Simulation summary

When Na2LaScSeS3 (Pm) is calculated with HSE06, the mean atomic volume is 23.7 Å3/atom. We ran EAM (force field) on Zr2Fe2Al (Immm) (+1.5% uniaxial strain along [100]) and found that its lowest optical phonon frequency at Γ (imaginary shown as negative) is 65.64 1/cm. We ran LDA on CaMg2Ag2 (I4/mmm) and found that its lowest optical phonon frequency at Γ (imaginary shown as negative) is 88.29 1/cm. We ran r2SCAN on SrAuBi (F-43m) and found that its a-axis lattice constant is 7.135 Å, its calculated density is 9.024 g cm⁻³, its average nearest-neighbor distance ⟨d_NN⟩ is 3.090 Å and its mean separation ⟨d⟩ between bismuth and its 4 closest neighbors is 3.090 Å. We ran CHGNet 0.3.0 (machine-learned potential) on D022 TaPd3 (-1.5% biaxial strain in the (001) plane) and found that its lowest optical phonon frequency at Γ (imaginary shown as negative) is 65.46 1/cm. We ran r²SCAN-L on ZrN (P-62m) (+2.4% biaxial strain in the (0001) plane) and found that its mean atomic volume is 13.7 Å3/atom. When unstrained ZrN (Fm-3m) is measured, the volume is 11.99 Å³/atom (diffraction). When Mg3BN3 (P63/m) is calculated with r2SCAN (remark: doubtful), the κ_L along the c axis at room temperature is 13.86 W/(m·K). When LuAlO3 (Pmc21) is calculated with r2SCAN, the mean atomic volume is 10.7 Å3/atom. We ran HSEsol on CuAl5 (I4/mcm) and found that its DOS near E_F (about ±0.4 eV) is 0.296 states/eV per atom. We ran TASK on ordered Sn0.5Ge0.5Se2 (P-42c) and found that its theoretical bandgap energy is 1.27 eV. When SiTe2 (Ibam) (+1.5% biaxial strain in the (001) plane) is calculated with vdW-DF-cx (remark: without LO-TO splitting), the ω_max(Γ) is 395 1/cm. When GeP (R3m) is calculated with r²SCAN+rVV10, the lowest optical phonon frequency at Γ (imaginary shown as negative) is 74.94 1/cm. We ran HSE06 on Sr4Au4As3P (Imm2) (-0.5% biaxial strain in the (001) plane) and found that its theoretical bandgap energy is 0.70 eV. When NaCl-type ZnSe (+2% biaxial strain in the (001) plane) is calculated with HSE03, the mean atomic volume is 19.5 Å3/atom. In the lab, unstrained ZnSe (F-43m) shows a volume of 22.76 Å³/atom (diffraction). When CsNbO3 (R3m) is calculated with PBEsol, the theoretical bandgap energy is 3.01 eV. We ran TM on IrRh2Pt (I-4m2) and found that its DOS near E_F (about ±0.2 eV) is 1.302 states/eV per atom and its mean Fermi velocity ⟨v_F⟩ is 4.169 10⁵ m/s. When RbCdP (P63/mmc) (on the lattice of KCdP) is calculated with r2SCAN, the lowest optical phonon frequency at Γ (imaginary shown as negative) is 58.64 1/cm. When pyrochlore Lu2Ti2O7 (-0.5% uniaxial strain along [001]) is calculated with PBEsol, the strain-induced change in total energy is 0.265 meV atom⁻¹ and the uniaxial stress (+ tensile, − compressive) is -1.509 GPa. We ran MEAM (force field) on D022 VPd3 (+1.5% shear strain between [100] and [001]) and found that its lowest optical phonon frequency at Γ (imaginary shown as negative) is 155.6 1/cm. We ran r²SCAN0 on Sc3Ga2N5 (R-3m) and found that its theoretical bandgap energy is 3.03 eV. We ran BLYP on Pd6CuAu2Zn3 (Cmmm) and found that its DOS near E_F (about ±0.4 eV) is 0.268 states/eV per atom. When HgB2C8N8 (P-3m1) (+3% biaxial strain in the (0001) plane, other dimensions held) is calculated with PET-MAD-S 1.6+D3(BJ) (machine-learned potential), the strain-induced change in total energy is 3.871 meV atom⁻¹ and the average in-plane stress (tensile positive) is 1.284 GPa. We ran MVS on HfTiNS (P-3m1) and found that its DOS near E_F (about ±0.2 eV) is 0.389 states/eV per atom. We ran PBEsol on NaIrTe2 (P-3m1) (remark: doubtful) and found that its mean high-frequency relative permittivity is 16.47, its mean κ_lat (T = 300 K) is 6.172 W/(m·K), its phonon thermal conductivity perpendicular to the c-axis at room temperature is 8.663 W/(m·K), its κ_L along the c axis at room temperature is 1.190 W/(m·K), its directionally averaged lattice thermal conductivity at room temperature without isotope scattering is 6.250 W/(m·K) and its n_∞ (orientational average) is 4.058. We ran MACE-MPA-0 (machine-learned potential) on PtSb2 (Fm-3m) and found that its mean atomic volume is 24.6 Å3/atom. In experiments on PtSb2 (Pa-3), the volume is 22.28 Å³/atom (diffraction). When NaZn2GaO4 (I-42m) is calculated with WC, the elastic-constant Debye temperature T_D is 348.5 K. When LaRh2Zn4 (I4/mmm) is calculated with PBEsol (remark: without LO-TO splitting), the ω_max(Γ) is 254 1/cm. We ran PET-OMat-S (machine-learned potential) on anatase-type ZrO2 (I41/amd) (+1.2% biaxial strain in the (110) plane) and found that its mean atomic volume is 14.7 Å3/atom. Measurements on unstrained ZrO2 (P21/c) find a volume of 11.70 Å³/atom (diffraction). When AgCuO2 (C2/m) is calculated with RPA@r²SCAN (remark: doubtful: it includes the strain energy of another functional's geometry), the formation energy is -0.39 eV/atom. When CuAlSTe (Cc) (+3% biaxial strain in the (001) plane) is calculated with r2SCAN (remark: without LO-TO splitting), the ω_max(Γ) is 400 1/cm. We ran PBEsol on PdSn2 (Fm-3m) (+3% uniaxial strain along [001], other dimensions held) and found that its DOS near E_F (about ±0.2 eV) is 0.400 states/eV per atom, its mean Fermi velocity ⟨v_F⟩ is 9.433 10⁵ m/s, its strain-induced change in total energy is 6.745 meV atom⁻¹ and its uniaxial stress (+ tensile, − compressive) is 3.187 GPa. When InPO4 (I-4) is calculated with PBEsol, the calculated density is 3.333 g cm⁻³, the average nearest-neighbor distance ⟨d_NN⟩ is 1.628 Å, the a-axis lattice constant is 5.220 Å, the lattice constant c is 7.673 Å and the minimum nearest-neighbour distance for In is 2.035 Å. Experiment gives InPO4 (Cmcm) a density of 4.9 g/cm³.